{"formula": "NbS₂Cl₂", "sg": "C2/m", "xc": "PBE0", "theoretical smallest valence-to-conduction band gap at the same k-point [eV]": 3.150}
{"formula": "cubic antiperovskite Ca₃SnO", "xc": "PBEsol", "minimum optical phonon frequency ω_min at the Γ point (imaginary modes negative) [cm⁻¹]": 115.9}
{"formula": "WC-type MoN", "sg": "P6̄m2", "xc": "HSE12s", "theoretical energy gap [eV]": 0.00, "lab value": "MoN (P63mc): band gap = 0 eV (a metal, no gap)"}
{"formula": "intermetallic NbRu₂Ti", "sg": "Fm3̄m", "xc": "vdW-DF-cx", "electronic density of states near the Fermi level (within about 0.2 eV) [states/eV per atom]": 1.040, "average electron speed at the Fermi level [10⁵ m/s]": 3.078}